β-tungsten diphosphide, +1.2% shear deformation between [100] and [001]; r2SCAN; calculated band gap: 0.00 eV; vs measured: unstrained WP2 (Cmc21): band gap = 0 eV (a metal, no gap)
CuAgBiF8 in Cm, monoclinic, -1.5% uniaxial strain parallel to [100]; HSE06; calculated band gap: 1.52 eV